Calculated properties

rhombohedral Lu2YTiO6 [R32, #155]; DFT (PBE) (remark: doubtful: it includes the strain energy of another functional's geometry); enthalpy of formation -3.11 eV atom⁻¹
Mg3Al2N4 [C2/c], +3% biaxial strain in the (100) plane; DFT-LDA (remark: doubtful); mh* (harmonic average over directions) 0.702 m_e
tetragonal MoCSi [I4mm, #107], +1.6% biaxial (001) strain at constant perpendicular cell length; DFT (PBEsol); lowest zone-center optical phonon frequency (negative if imaginary) 146.4 cm⁻¹
orthorhombic AlGa2PAs2 [Imm2, #44]; PET-OMat-S (machine-learned potential); Debye temperature (elastic) 364.9 K
Ta3VTe8 [P3m1]; PBE+D3(BJ); net magnetic moment μ 0.06 μB/atom
orthorhombic hafnium germanate [Cmmm, #65]; PBE+U; computed lowest direct band-gap energy E_dir 1.500 eV
tetragonal InBP2 [P-4m2, #115]; PW91; lowest zone-center optical phonon frequency (negative if imaginary) 116.1 cm⁻¹
Ti2S3Se, two-dimensional (2D) nanosheet; RPBE; ionization energy 6.28 eV
tetragonal In3P2As [I-4m2, #119]; DFT-LDA; Debye temperature (elastic) 281.3 K
Cd2SSe, two-dimensional (2D) nanosheet, in the Sn2SSe lattice; HSE06 hybrid DFT; ionization energy 5.84 eV
hexagonal La2SSe2 [P-6m2, #187], (10-10) biaxial strain, ε = -0.5%; r2SCAN meta-GGA; computed lowest direct band-gap energy E_dir 1.854 eV
cubic Hg2GaK [F-43m, #216]; WC (remark: without LO-TO splitting); maximum zone-center phonon frequency (no LO-TO splitting) 161 cm⁻¹
HfNbTi2O8 [Cmmm]; DFT (PBE); net magnetic moment μ 0.07 μB/atom
trigonal Nb2TaC3 [P-3m1, #164], uniaxial strain ∥ [0001]: +2.4%; DFT-LDA; N(E) within ~0.2 eV of EF 0.342 states/eV per atom
monoclinic Sn2GeSi3N8 [Pm, #6]; PBE+D3; mh* (harmonic average over directions) 1.482 m_e
In3AlP2As2 [Pmm2], +1.5% biaxial strain in the (001) plane; DFT (PBE); lattice parameter a 4.261 Å; b lattice parameter 4.276 Å; c 11.74 Å; mass per unit volume 4.529 g/cc; average nearest-neighbour interatomic distance 2.559 Å; d_min(In–first shell) 2.592 Å
orthorhombic W3ZrSi4 [Pmm2, #25], uniaxial strain ∥ [010]: -0.5%; DFT (PBEsol); lattice parameter a 3.101 Å; b lattice parameter 7.621 Å; c 5.190 Å; mass per unit volume 10.22 g/cc; average nearest-neighbour interatomic distance 2.544 Å; d_min(W–first shell) 2.487 Å
orthorhombic CsGeI2Br [Pmmm, #47], (001) biaxial strain, ε = +1.6%; LDA (VWN); computed lowest direct band-gap energy E_dir 1.703 eV
monoclinic AlAgB4C4 [P2/m, #10]; DFT (PBE); average of the 2 shortest interatomic distances from the Al site 2.093 Å
orthorhombic tridymite (silica) [C2221, #20], uniaxial strain ∥ [001]: -2%; non-SCC DFTB (tight binding); mean atomic volume 13.6 Å^3/atom [experiment: unstrained SiO2 (C2221): volume 15.08 Å³/atom (diffraction)]
spinel CdY2S4 [Fd-3m, #227]; r2SCAN meta-GGA; εs 13.0
orthorhombic VMoW2S8 [Pmm2, #25], uniaxial strain ∥ [001]: -1%; PBE+D3(BJ); computed Eg 0.00 eV
orthorhombic NiCoNb2 [Pmmm, #47]; DFT (PBE); mean atomic volume 14.2 Å^3/atom
CuCa2GaSe4 [I-42m]; PET-OMat-S (machine-learned potential); c11 46.63 GPa; c12 36.43 GPa; c13 36.23 GPa; c33 61.65 GPa; c44 -3.81 GPa
cubic HfV2Si [Fm-3m, #225]; DFT (PBEsol) (remark: doubtful); N(E) within ~0.2 eV of EF 0.965 states/eV per atom; Fermi-surface average of vF 1.904 10⁵ m/s
TiCo2Bi [Fm-3m]; DFT (PBE); net magnetic moment μ 0.46 μB/atom
tetragonal BiMgK [P4/nmm, #129]; DFT (PBE); lattice parameter a 4.933 Å; c 8.477 Å; mass per unit volume 4.385 g/cc; average nearest-neighbour interatomic distance 3.243 Å; d_min(Bi–first shell) 3.020 Å; distance from Bi to its farthest first-shell neighbor 3.020 Å [experiment: a = 4.881, c = 8.377 Å (295 K, powder X-ray diffraction)]
α-BeCl2 [Ibam], -2% biaxial strain in the (100) plane; r²SCAN+D3(BJ); strain energy 2.719 meV per atom; average in-plane stress (σxx + σyy)/2 (tensile > 0) -1.020 GPa
double perovskite Cs2AgInF6 [Fm-3m], -3% uniaxial strain along [001]; DFT (PBEsol); conduction-band effective mass 0.43 m_e
rhombohedral LaAlO3 [R-3c]; DFT-LDA; lowest zone-center optical phonon frequency (negative if imaginary) 27.45 cm⁻¹; average electronic part of the relative permittivity 4.741; isotropically averaged refractive index n(λ → ∞) 2.177; double refraction (ne − no) -0.015 [experiment: electronic permittivity 4.51 (perovskite, single crystal, FTIR reflectivity with factorized TO-LO fit), refractive index 2 (single crystal, at 611 nm)]
C54 TiGe2 [Fddd]; SCAN; N(E) within ~0.2 eV of EF 0.340 states/eV per atom
Fe6WO12 [P1]; r2SCAN meta-GGA; maximum local spin moment 4.080 μB